When SnNi (P6_3/mmc) is calculated with r²SCAN, the average volume per atom is 17.0 Å³/atom. Experimentally, it has a volume of 18.18 Å³/atom (diffraction). When Ir2Si3S3 (R-3) (temperature: 900, bands: hse06, carriers: holes, doping: 19) is calculated with AMSET without the carriers' screening of phonons (r2SCAN's bands fitted to HSE06's, with spin-orbit coupling), the AMSET thermopower at 900 K for 10¹⁹ cm⁻³ hole doping is 305 μV/K, the maximum p-type power factor at 900 K from AMSET is 11.7 μW/(cm K²), the maximum p-type power factor along the best axis at 900 K from AMSET is 12.9 μW/(cm K²), the AMSET peak σS² along the most favorable axis divided by σS² along the least favorable axis at equal p-type doping and 900 K is 1.2 and the peak p-type ZT at 900 K with an assumed lattice thermal conductivity is 0.68. When Ti2CaO5 (Pmmn) is calculated with r2SCANh, the calculated minimum direct band gap is 4.52 eV, the crystallographic density Dx is 3.51 g/cm³ and the energy above the convex hull of competing phases is 24 meV/atom. When Mn9Pm7O28 (Cm) (temperature: 300) is calculated with Boltzmann equation in r2SCAN+U, the mode-averaged phonon linewidth normalized by frequency at room temperature in r2SCAN with a Hubbard U correction is 4.5 % and the κC/(κP + κC) at room temperature (r2SCAN+U phonon BTE) is 38.76 %. We ran r2SCAN with spin-orbit coupling, by independent particles and with the shift to HSE06's gap on Cd17Ge2Te17 (Pmm2) (gap: HSE06, wavelength: 589, thickness: 500) (remark: rough) and found that its optical absorption coefficient at 589 nm including spin-orbit coupling is 6.94 per μm. When the (101) face of RhMg2Ca (Pnma) is calculated with r²SCAN, the vacuum work function is 2.54 eV. When KNbSe2 (P63/mmc) is calculated with HSE06, the calculated minimum direct band gap is 1.32 eV. When RhAuAg2S4 (Pbam) is calculated with HSE06, the magnetization M is 0.00 μ_B/atom. We ran rev-vdW-DF2 on Li3Pd2 (R-3m) and found that its calculated VBM–CBM gap is 0.00 eV. When La4Se3S (Pm-3m) is calculated with r2SCAN+rVV10, for the best-conducting or the mean polarisation (remark: above a zero of ε1 at 2.15 eV that is too damped to count), the lowest plasmon energy (best-conducting or mean polarization) is 11.54 eV. When pyrargyrite Ag3SbS3 (R3c) is calculated with r2SCAN+rVV10, the modulus of rigidity is 6 GPa and the Young's modulus of elasticity is 18 GPa. When Ta4Ba5O15 (P-3m1) (temperature: 300) is calculated with Boltzmann equation in PET-MAD, on a structure that the potential relaxed and DFT didn't, the ratio of coherences' conductivity κC to total lattice thermal conductivity at room temperature (Boltzmann equation, machine-learned force field) is 12.51 %, the proportion of heat-carrying phonon scattering due to 4-phonon interactions at room temperature (Peierls-Boltzmann equation, machine-learning force field) is 5.2 %, the phonon mean free path at which the normalized cumulative κL reaches 0.5 (BTE with an MLFF, T = 300 K) is 20.6 nm, the lattice thermal conductivity along the a axis at room temperature from the Boltzmann transport equation with a machine learning interatomic potential is 4.12 W/(m K), the lattice thermal conductivity along the b axis at room temperature from the Boltzmann transport equation with a machine-learning potential is 4.12 W/(m K) and the κL along c at room temperature (MLIP-BTE) is 2.62 W/(m K). We ran r²SCAN on Au5Cu10Cs4 (P4/n) and found that its crystallographic density Dx is 8.08 g/cm³, its energy above the convex hull of competing phases is 160 meV/atom, its cohesion energy is 3.10 eV per atom and its N(EF) is 0.22 per eV per atom. When Ge3SiO8 (Immm) (bands: hse06, direction: fastest, kelvin: 300, field: 300, length: 50) is calculated with ensemble Monte Carlo (on r2SCAN's valleys corrected by HSE06), the electron vd,max is 2.75 10⁷ cm/s, the E-field to attain 90% of max. electron velocity is 450 kV/cm, the electron vd (300 kV/cm) is 2.11 10⁷ cm/s, the average carrier energy for electrons under a 300 kV/cm applied field is 0.108 eV, the electron ⟨v⟩ over the first 50 nm travelled at F = 300 kV/cm is 2.04 10⁷ cm/s and the μe along the field (Monte Carlo) is 400 cm²/(V s). We ran MPB, on r2SCAN with the gap of HSE06 on GaAl2BO6 (Pnma) and found that its shortest anomalous-dispersion wavelength λ_min of a waveguide is 503 nm. We ran r²SCAN on PbNiCe (F-43m) and found that its average volume per atom is 23.1 Å³/atom.